Computed values

Q: What does PET-MAD-S 1.6 (machine-learned potential) give for trigonal SrMg₂Sb₂ in P3̄m1, No. 164?
A: The shear modulus (Hill average) is 26.33 GPa, the Young's modulus (Hill average) is 64.08 GPa, the elastic constant C11 is 74.33 GPa, the elastic constant C12 is 22.66 GPa, the elastic constant C13 is 19.99 GPa and the elastic constant C33 is 66.32 GPa.

Task: estimate the CHGNet 0.3.0 (machine-learned potential) result for cubic Mg₃Cd in Pm3̄m, No. 221.
Answer: shear modulus (Hill average) 7.26 GPa, Young's modulus (Hill average) 20.39 GPa, elastic constant C11 41.39 GPa, elastic constant C12 32.27 GPa, elastic constant C44 9.92 GPa and Poisson's ratio (Hill average) 0.404

Q: What does SevenNet-0 (machine-learned potential) give for trigonal Pb₂SnSe₃ in P3̄m1, No. 164 (lattice fixed to that of Pb₂SnS₃)?
A: The shear modulus (Hill average) is 21.20 GPa, the Young's modulus (Hill average) is 57.85 GPa, the elastic constant C11 is 100.2 GPa, the elastic constant C12 is 46.17 GPa, the elastic constant C13 is 66.18 GPa and the elastic constant C33 is 82.13 GPa.

Q: What does PET-MAD-S 1.6 (machine-learned potential) give for monoclinic ReMoO₆ in P2₁/m, No. 11?
A: The shear modulus (Hill average) is 86.29 GPa and the Young's modulus (Hill average) is 222.7 GPa.

Q: What does rigid-ion Morse (force field) give for GeSiO4 in Cmmm?
A: The shear modulus (Hill average) is 150.4 GPa and the Young's modulus (Hill average) is 385.6 GPa.

Q: What does EAM (force field) give for orthorhombic Fe₂Pt₃Ni₃ in Pmmm, No. 47?
A: The shear modulus (Hill average) is 52.03 GPa and the Young's modulus (Hill average) is 143.3 GPa.

Task: estimate the SevenNet-0 (machine-learned potential) result for monoclinic BaNi₂GeAs in C2/m, No. 12.
Answer: shear modulus (Hill average) 19.10 GPa and Young's modulus (Hill average) 51.79 GPa

Q: What does SevenNet-0 (machine-learned potential) give for tetragonal PbSi₂N₄ in I4̄2d, No. 122?
A: The shear modulus (Hill average) is 56.45 GPa, the Young's modulus (Hill average) is 150.6 GPa, the elastic constant C11 is 221.7 GPa, the elastic constant C12 is 109.7 GPa, the elastic constant C13 is 134.2 GPa and the elastic constant C33 is 169.3 GPa.

Task: estimate the SevenNet-l3i5 (machine-learned potential) result for rhombohedral PbFe₂TiO₆ in R3, No. 146.
Answer: shear modulus (Hill average) 46.65 GPa, Young's modulus (Hill average) 125.3 GPa, elastic constant C11 233.4 GPa, elastic constant C12 121.7 GPa, elastic constant C13 80.09 GPa and elastic constant C33 187.0 GPa

Task: estimate the DFT-PBEsol result for zinc-blende GaSb in F-43m.
Answer: shear modulus (Hill average) 30.51 GPa, Young's modulus (Hill average) 76.25 GPa, elastic constant C11 79.94 GPa, elastic constant C12 36.22 GPa, elastic constant C44 38.13 GPa and Poisson's ratio (Hill average) 0.250
When GaSb (F-43m) is measured, the shear modulus is 34.2 GPa (isotropic average of measured elastic constants), the Young's modulus is 88 GPa (zincblende, isotropic polycrystal average), the C11 is 88.4 GPa (at 298 K, from ultrasonic wave velocities), the C12 is 40.4 GPa (single crystal, 298 K, adiabatic), the C44 is 43.24 GPa (single crystal, 293 K, ultrasonic) and the Poisson's ratio is 0.31 (zincblende).

Q: What does SevenNet-l3i5 (machine-learned potential) give for fcc copper?
A: The shear modulus (Hill average) is 40.26 GPa, the Young's modulus (Hill average) is 111.2 GPa, the Poisson's ratio (Hill average) is 0.381, the longitudinal speed of sound in a polycrystal is 4.833 km/s, the transverse speed of sound in a polycrystal is 2.121 km/s and the elastic Debye temperature is 313.2 K.
Experiment gives Cu (Fm-3m) a shear modulus of 44 GPa (approximate value), a Young's modulus of 125 GPa (fcc), a Poisson's ratio of 0.35 (annealed), a longitudinal speed of sound of 4600 m/s, or 4.6 km/s (293 K), a transverse speed of sound of 2270 m/s (298 K, rolled) and a Debye temperature of 343 K (low-temperature value).

Task: estimate the GFN1-xTB (tight binding) result for trigonal InGa₃Al₂P₆ in P3m1, No. 156.
Answer: shear modulus (Hill average) 33.86 GPa, Young's modulus (Hill average) 87.63 GPa, elastic constant C11 119.8 GPa, elastic constant C12 51.80 GPa, elastic constant C13 39.53 GPa and elastic constant C33 136.8 GPa